First-principles data

Task: estimate the DFT (LDA) result for trigonal MnCl2 in P-3m1 (remark: not the ground state).
Answer: lowest zone-centre optic mode frequency (negative when imaginary) 151.8 cm-1

In experiments on unstrained InS (Pnnm), the highest zone-centre phonon is 317.6 cm⁻¹ (single crystal, 300 K, Raman scattering).
Task: estimate the DFT (PBEsol) result for InS in Fm-3m (on the lattice of InSe) (remark: without LO-TO splitting).
Answer: top zone-centre optical mode 65 cm-1